Compound	Space group	Case	Theory	Remark	Result	experimental value
KAlSbH	R3m	+2% isotropic strain within the (0001) plane	WC	-	volume per atom 26.5 Å^3/atom	-
Ca2IrZn6	P-3m1	-	LDA	-	E_form -0.33 eV per atom	-
AgAlGeSe4	I-4	-	PET-OMat-S (machine-learned potential)	-	E_form -0.48 eV per atom	-
ZrTa2C	C2/m	-	HSE12s	-	computed VBM–CBM gap 0.00 eV	-
Mg3Pt2PdGa3	P-62m	-	PBEsol	doubtful	average DOS within approximately ±0.2 eV of the Fermi level 0.298 states/eV per atom	-
Ga4PAsSb2	Pmm2	-	MS1	-	E_form -0.22 eV per atom	-
TaNb2MoP4	P3m1	-	HSE06	-	volume per atom 15.2 Å^3/atom	-
Hf2TiS5Se	Cm	-	rVV10	without LO-TO splitting	highest-frequency Γ mode without LO–TO splitting 326 cm-1	-
CoAl4	I4/mmm	strained +2.25% in shear between [110] and [001]	LDA	-	average DOS within approximately ±0.2 eV of the Fermi level 0.428 states/eV per atom	-
Cu2HfP2	P-3m1	-	PBEsol	without LO-TO splitting	highest-frequency Γ mode without LO–TO splitting 358 cm-1	-
MgZrRu4	F-43m	-	HSE06	-	incompressibility 219 GPa	-
CaLiAuAl	Cmc2_1	lattice parameters set to CaMgAuAl values	r²SCAN	-	average nearest-neighbour interatomic distance 2.700 angstrom; average nearest-neighbor distance at the 12-coordinate Li site 3.129 angstrom	-
Ti4InGeN2	P-6m2	-	AM05	-	average DOS within approximately ±0.2 eV of the Fermi level 0.537 states/eV per atom	-
HfTaMg2	P4/mmm	-	r²SCAN	-	basal-plane ρλ 8.538 10⁻¹⁶ Ω m²; c-axis resistivity scaling figure of merit (ρ0λ) 16.09 10⁻¹⁶ Ω m²	-
SrAl2S4	I422	lattice parameters set to BaAl2S4 values	SG4	without LO-TO splitting	highest-frequency Γ mode without LO–TO splitting 500 cm-1	-
AgZn2GaSe4	I-42m	-	HSE06	-	lowest zone-center optical phonon frequency (negative if imaginary) 48.93 cm-1	-
Li3AgSn2O6	P2_1	-	LDA	-	computed VBM–CBM gap 0.30 eV	-
Pd3HgO6	Cmmm	on the lattice of Pd3ZnO6	HISS	-	computed min. direct gap 2.032 eV	-
Pt4AuCu	P4/mmm	-	r2SCAN+rVV10	-	average DOS within approximately ±0.2 eV of the Fermi level 1.145 states/eV per atom	-
MoW5Ru2C2N2	C2	-	optB88-vdW	doubtful: it includes the strain energy of another functional's geometry	E_form -0.11 eV per atom	-
Mg3TiPd4	P4/mmm	-	HSE06	-	E_form -0.80 eV per atom	-
Heusler MnCo2Ge	-	-4.5% isotropic strain within the (001) plane	HSE06	-	volume per atom 11.2 Å^3/atom	-
CdTi2Mo	P4/mmm	-	PBEsol	-	intrinsic resistivity at 300 K 33.6 μΩ·cm	-
NaIrS2	R-3m	-	r²SCAN	-	crystal density 5.374 g/cc; average nearest-neighbour interatomic distance 2.451 angstrom; unit cell dimension a 3.634 angstrom; cell length c 22.64 angstrom; average nearest-neighbor distance at the 2-coordinate Na site 2.617 angstrom	-
BeO	P6_3/m	-	r²SCAN	-	computed min. direct gap 7.135 eV	BeO (wurtzite, P63mc): band gap 10.6 eV
MoP2	C2/m	pressurized to 12 GPa	SCAN+rVV10	-	average DOS within approximately ±0.2 eV of the Fermi level 0.166 states/eV per atom	-
ZrNbTiN3	P6_322	-	PBEsol+DMFT	-	largest long-lived d-shell local moment in the paramagnetic state 0.258 μ_B; maximum instantaneous local moment of a d shell 1.626 μ_B; quasi-particle mass in units of the bare band mass 1.208	-
Zr3SSe5	P3m1	(0001) in-plane biaxial strain of +2%, no out-of-plane cell relaxation	WC	-	computed VBM–CBM gap 0.46 eV	-
CaInAlCl6	P312	-	PET-MAD-S 1.6 (machine-learned potential)	-	E_form -1.91 eV per atom	-
KBrF6	R-3m	-	PBEsol	-	E_form -1.60 eV per atom	-
ScNaTe2	P-3m1	-	r²SCAN	-	hole conductivity effective mass (directional harmonic mean) 0.297 m_0	-
SnSbO2I	I4mm	-	B3PW91	-	computed VBM–CBM gap 2.45 eV	-